crystal  symmetry  observed  method  remark  top optical phonon [cm-1]
zinc-blende InAs  F-43m  highest zone-centre phonon 214.8 cm⁻¹  vdW-DF2  without LO-TO splitting  181